Computed values

1. Ca3HfTiO7 (I4mm): MACE-MPA-0 (machine-learned potential) E_form -3.27 eV/atom
2. tetragonal Na₂Ba₂H₃F₃ (P-4m2): PBE+D3(BJ) calculated smallest valence-to-conduction band gap at the same k-point 3.572 eV
3. hexagonal ZnSc₂PbO₆ (P-6m2): WC (remark: doubtful) mean density of states in a window of roughly ±0.2 eV centred on EF 0.118 states/eV per atom
4. MgCdS2 (P3m1), +1.5% uniaxial strain along [11-20]: BLYP energy relative to the unstrained structure 0.913 meV/atom, stress along the uniaxial loading direction (positive for tension) 0.780 GPa
5. rhombohedral ordered AlSe₀.₅S₀.₅ (R3m), under 4.5 GPa: PBE+D3(BJ) average electron effective mass 0.39 m0
6. L12 MgAg₃ (Pm-3m): optB88-vdW bulk elastic modulus 84 GPa
7. tetragonal Al₆Sb₅Bi (P-4m2): optB88-vdW hole effective mass (harmonic mean over directions) 0.142 m0
8. tetragonal Zr₂Au (I4/mmm): r²SCAN volume 21.1 A^3/atom [observed: volume 20.52 Å³/atom (diffraction)]
9. rhombohedral antimony telluride (Sb₂Te₃) (R-3m): PBE+D2 calculated VBM–CBM gap 0.00 eV [observed: band gap 0.3 eV (300 K)]
10. orthorhombic CuGaSSe (Ama2): PBE+D3(BJ) (remark: doubtful: it includes the strain energy of another functional's geometry) E_form -0.49 eV/atom
11. hexagonal NbMoS₄ (P-6m2): rev-vdW-DF2 volume 18.8 A^3/atom
12. cubic K₃LaI₆ (Fm-3m), constrained to the K₃LaBr₆ lattice: HSE06@PBE calculated VBM–CBM gap 4.08 eV
13. orthorhombic tridymite (silica) (C222₁), under biaxial strain of +1.5% in the (001) plane: MACE-MPA-0 (machine-learned potential) volume 16.3 A^3/atom [observed: unstrained SiO2 (C2221): volume 15.08 Å³/atom (diffraction)]
14. CoFe (Amm2), -2.4% biaxial strain in the (100) plane: GGA-PBEsol (remark: doubtful) energy relative to the unstrained structure 18.10 meV/atom
15. orthorhombic HfNiSi₂ (Pmm2): GGA-PBEsol mean density of states in a window of roughly ±0.4 eV centred on EF 0.412 states/eV per atom
16. 1T-SnSSe, under 4 GPa: PBE+D3(BJ) volume 21.9 A^3/atom
17. trigonal ordered Ge₀.₂Si₀.₈C (P3m1): HSE06@PBE calculated VBM–CBM gap 2.36 eV
18. rhombohedral Li₂BiNbO₆ (R-3): MACE-MPA-0+D3(BJ) (machine-learned potential) lowest q = 0 optical phonon frequency ν_opt (minus sign if imaginary) 119.2 cm^-1
19. zinc-blende GaAs (F-43m): r²SCAN (remark: without LO-TO splitting) maximum zone-center phonon frequency (no LO-TO splitting) 265 cm^-1 [observed: highest zone-centre phonon 269 cm⁻¹ (far-infrared ellipsometry)]
20. tetragonal FeCo₃ (P4/mmm), under biaxial strain of -1% in the (100) plane: MEAM (force field) volume 11.2 A^3/atom
21. cuprite cuprous oxide: LDA calculated VBM–CBM gap 0.71 eV [observed: band gap 2.0 eV (cuprite)]
22. trigonal lutetium fluoride (LuF₃) (P-3m1), -1.2% uniaxial strain parallel to [0001]: PBE+D3 energy relative to the unstrained structure 1.992 meV/atom, stress along the uniaxial loading direction (positive for tension) -3.866 GPa
23. cubic NiTa₂ (Fm-3m), -0.8% uniaxial strain parallel to [001]: EAM (force field) volume 16.7 A^3/atom [observed: unstrained NiTa2 (I4/mcm): volume 15.69 Å³/atom (diffraction)]
24. cubic VCl (Fm-3m): LDA (remark: not the ground state; doubtful) volume 14.9 A^3/atom